First-principles data

Q: What does HSE06 give for ordered LuIn0.5Ga0.5CO (space group P3m1, #156)?
A: The calculated minimum direct energy gap is 2.084 eV.

Q: What does r2SCAN give for Al6 As2 P1 Sb3 (space group Cm, #8)?
A: The calculated minimum direct energy gap is 1.075 eV.

Q: What does PBE0-1/3 give for C2 N2 Te1 (space group Cmce, #64) (at 3 GPa)?
A: The calculated minimum direct energy gap is 5.365 eV.

Experimentally, unstrained Ca3V2O8 (R3c) has an optical gap of 3.5 eV (fundamental absorption boundary, optical absorption).
Task: estimate the HSE06 result for tricalcium divanadate (space group C2/m, #12) (-2.25% uniaxial strain along [010]).
Answer: calculated minimum direct energy gap 5.246 eV

Task: estimate the TASK result for Se1 Te2 (space group P6_3mc, #186) (+3% uniaxial strain along [0001]).
Answer: calculated minimum direct energy gap 1.072 eV

Measurements on MoSe2 (P63/mmc) find a smallest direct gap of 1.47 eV (single crystal, optical absorption).
Task: estimate the HSE06+D3(BJ) result for 3R-molybdenum(IV) selenide (space group R3m, #160).
Answer: calculated minimum direct energy gap 2.113 eV

Q: What does HSE06 give for Ba3 O9 W2 (space group R-3m, #166)?
A: The calculated minimum direct energy gap is 4.175 eV.

Q: What does HSE06 give for As1 Ca2 H1 (space group P4/nmm, #129)?
A: The calculated minimum direct energy gap is 2.228 eV, the modulus of rigidity (Hill average) is 37.54 GPa, the Young's modulus (Voigt–Reuss–Hill average) is 90.20 GPa, the elastic constant C11 is 90.03 GPa, the elastic constant C12 is 32.08 GPa and the elastic constant C13 is 17.71 GPa.

Q: What does HSE06 give for C10H10Br2N2Pd (space group C2/m, #12) (-3% biaxial strain in the (100) plane)?
A: The calculated minimum direct energy gap is 3.686 eV.

Task: estimate the GLLB-SC result for Pb1 S1 Se1 Zn1 (space group P6_3mc, #186).
Answer: calculated minimum direct energy gap 2.169 eV

Task: estimate the SCAN0 result for Cd1 F4 H2 (space group C2/m, #12) (on the lattice of H2HgF4).
Answer: calculated minimum direct energy gap 7.497 eV

Experimentally, Ta2O5 (Amm2) has a band gap of 4.0 eV (powder, diffuse reflectance).
Q: What does HSE06 give for tantalum(V) oxide (space group C2/m, #12) (remark: doubtful: a label or description may not fit the structure that was computed)?
A: The calculated minimum direct energy gap is 4.758 eV.

Task: estimate the r2SCAN+rVV10 result for Ga1 N6 Sc4 Y1 (space group P3m1, #156).
Answer: calculated minimum direct energy gap 1.488 eV

Q: What does rVV10 give for C8H8BrNO2 (space group P21) (+4.5% shear strain between [100] and [010]) (remark: doubtful: the cell isn't fully relaxed)?
A: The calculated minimum direct energy gap is 2.477 eV.

In experiments on unstrained MgSiP2 (chalcopyrite, I-42d), the band gap is 2.03 eV (298 K, pseudodirect, E perpendicular to c, photoconductivity).
Task: estimate the B1WC result for chalcopyrite magnesium silicon diphosphide (-4.5% uniaxial strain along [110], other dimensions held).
Answer: calculated minimum direct energy gap 2.004 eV

Q: What does mBJ give for Bi1 Cs6 Sb1 Se6 (space group R3m, #160)?
A: The calculated minimum direct energy gap is 2.315 eV.

Q: What does HSE06+D3(BJ) give for C6H10N22O4 (space group P-1, #2) (at 1.5 GPa)?
A: The calculated minimum direct energy gap is 3.981 eV.

Task: estimate the r2SCAN0 result for Cd1 Cu2 In2 Se5 (space group Cm, #8).
Answer: calculated minimum direct energy gap 1.421 eV

Q: What does PBEsol give for I1 Sb1 Se2 Zn1 (space group C2/m, #12) (on the lattice of CdSbSe2I)?
A: The calculated minimum direct energy gap is 1.327 eV.

Experimentally, FeSi2 (Cmce) has a smallest direct gap of 0.83 eV.
Task: estimate the mTASK result for iron disilicide (space group Cmce, #64).
Answer: calculated minimum direct energy gap 1.336 eV

Q: What does DD-r2SCANH give for Au1 Cl4 Li3 (space group R3m, #160)?
A: The calculated minimum direct energy gap is 4.530 eV.

Q: What does HSE06 give for ordered Zr0.5Ti0.5FeIrIn (space group P-4m2, #115)?
A: The calculated minimum direct energy gap is 1.081 eV.

Task: estimate the LDA result for B2 Ba1 F2 O3 (space group P31m, #157).
Answer: calculated minimum direct energy gap 7.227 eV

Q: What does HSE06 give for Ag1 Cu1 O3 Sb1 (space group Pc, #7) (at 2.5 GPa)?
A: The calculated minimum direct energy gap is 2.426 eV and the orientationally averaged effective hole mass (harmonic average) is 1.943 m₀.